Crystal; Space group; Case; lab value; Functional; Result
Y₃InO (yttrium indium oxide); I4/mmm; -; -; DFT-r2SCAN; "absorption cross section per unit volume of a small sphere in water from 400 to 700 nm 23 μm²/μm³; absorption cross section per unit volume of a small sphere in water from 700 to 1350 nm 5.7 μm²/μm³"
KFe₃(CO₃)₄; C2; -; -; r2SCAN+U; b-axis hole mass mh,b 23 m₀
C24H18Cl2N4O2; P-1; -; -; r2SCAN+rVV10; "EFG Vzz (O) -12.8 ×10²¹ V/m²; oxygen electric field gradient (EFG) asymmetry parameter 0.82; magnitude of CQ(O) 7.90 MHz; highest-frequency O NQR line 2.15 MHz; EFG Vzz (Cl) -2.02 ×10²¹ V/m²; chlorine electric field gradient (EFG) asymmetry parameter 0.39"
K4BiPu3Se8; R-3m; -; -; r2SCAN+rVV10; "magnitude of ms(Pu) with SOC 4.67 μ_B; total spin mag. moment incl. SO coupling 14.56 μB per formula unit"
Y₂RuRhZn intermetallic; Imm2; -; -; DFT-r2SCAN; "interband contribution to ε2 at 3 eV 19; interband contribution to ε2 at 5 eV 5.9"
Au₈Zn₃ intermetallic; C2/m; -; -; DFT-r2SCAN; average interband contribution to Im(ε) in the 800–2500 nm range 34
ThCo3; R-3m; -; -; DFT-r2SCAN; largest on-site spin moment (sphere-integrated) 1.54 μ_B
BaLaAgS₃ (barium lanthanum silver sulfide); Cmcm; -; -; r2SCAN+rVV10; "hole effective mass along [100] 0.92 m₀; b-axis hole mass mh,b 1.1 m₀; effective mass of holes in the c direction 1.9 m₀"
YFeRh₄Ga₂ intermetallic; P4/mmm; -; -; DFT-r2SCAN; "elastic stiffness C11 264 GPa; elastic stiffness C12 128 GPa; elastic stiffness C13 146 GPa; elastic stiffness C33 230 GPa; elastic stiffness C44 73.0 GPa; elastic stiffness C66 92.2 GPa"
KCr(SO₄)₂; P3̄; -; saturation moment per atom = 0.25 μB (powder, 1.8 K, magnetisation against field); r2SCAN+U; total magnetic moment per atom 0.25 μ_B/atom
La₂IrCu intermetallic; P2₁/m; -; -; DFT-r2SCAN; compression modulus 69 GPa
Cs₃TaTe₄ (cesium tantalum telluride); I4̄3m; -; -; r2SCAN+rVV10; E_form -0.98 eV per atom
C₁₆H₃₂Cl₂Ga₂N₂O₂; P1̄; -; -; r2SCAN+rVV10; "number of 2p electrons per nitrogen atom in filled states 3.6; barycentre of the filled part of the N 2p band referenced to the valence band edge Ev -5.83 eV; number of 1s electrons per hydrogen atom in filled states 0.7; barycentre of the filled part of the H 1s band referenced to the valence band edge Ev -5.37 eV; number of 4s electrons per gallium atom in filled states 0.9; barycentre of the filled part of the Ga 4s band referenced to the valence band edge Ev -5.83 eV"
Rb₂CaH₂F₂; I4/mmm; -; -; DFT-r2SCAN; "number of 4p electrons per rubidium atom in filled states 6.0; barycentre of the filled part of the Rb 4p band referenced to the valence band edge Ev -9.80 eV; number of 1s electrons per hydrogen atom in filled states 1.6; barycentre of the filled part of the H 1s band referenced to the valence band edge Ev -0.50 eV; number of 2p electrons per fluorine atom in filled states 5.8; barycentre of the filled part of the F 2p band referenced to the valence band edge Ev -2.93 eV"
La₂FeSbO₇; Imma; -; -; r2SCAN+U; electron effective mass m* 2.10 m₀
La₂C₂Cl; C2/c; -; -; DFT-r2SCAN; ρλ figure of merit along the worst transport axis 925 ×10⁻¹⁶ Ω m²
Ag₁₂SnTe₇ (silver tin telluride); R3̄; -; -; r2SCAN+rVV10; "EFG Vzz (Sn) -0.37 ×10²¹ V/m²; tin electric field gradient (EFG) asymmetry parameter 0.00"
ZrIrAs (zirconium iridium arsenide); Imm2; 193Ir Mössbauer spectrum; -; DFT-r2SCAN; Ir Mössbauer isomer shift with respect to iridium metal 0.06 mm/s
BaAu₄Sn intermetallic; C2/m; -; -; DFT-r2SCAN; "colour parameter L* 82; a* (CIELAB colour) 0.00; color parameter b* 8; CIE 1976 a,b chroma 8"
Na₂LiGaAs₂ (sodium lithium gallium arsenide); Cmce; -; -; DFT-r2SCAN; "DOS effective mass md* of the conduction band 0.17 m₀; NC (300 K) 1.7e+18 per cm³; E_CB2 − E_CB1 0.28 eV; hole eff. mass 0.59 m₀; mh* (DOS) 1.0 m₀; NV (300 K) 2.6e+19 per cm³"
Sr(NO₂)₂·H₂O; P2₁; -; -; DFT-r2SCAN; "DOS effective mass md* of the conduction band 12 m₀; NC (300 K) 9.9e+20 per cm³; E_CB2 − E_CB1 0.00 eV; mh* (DOS) 21 m₀; NV (300 K) 2.3e+21 per cm³; VB1–VB2 splitting 0.00 eV"
Cs₄TcSiS₆; P1; -; -; r2SCAN+rVV10; "DOS effective mass md* of the conduction band 5.0 m₀; NC (300 K) 2.8e+20 per cm³; gap to the next-higher conduction band in the same spin channel 0.01 eV; hole eff. mass 27 m₀; mh* (DOS) 11 m₀; NV (300 K) 8.8e+20 per cm³"
Sr₃Zn₃In₂ intermetallic; Cmcm; -; -; DFT-r2SCAN; "Drude plasma energy ħΩ_p 3.05 eV; Fermi-surface rms average of vF 4.27 ×10⁵ m/s; interconnect figure of merit ρλ 24.6 ×10⁻¹⁶ Ω m²; min. plasma freq. 2.26 eV; maximum plasma frequency 4.04 eV; product of resistivity and electron mean free path along the most favourable axis 13.5 ×10⁻¹⁶ Ω m²"
SmScSe3; Cmcm; -; -; DFT-r2SCAN; electron effective mass m* 0.59 m₀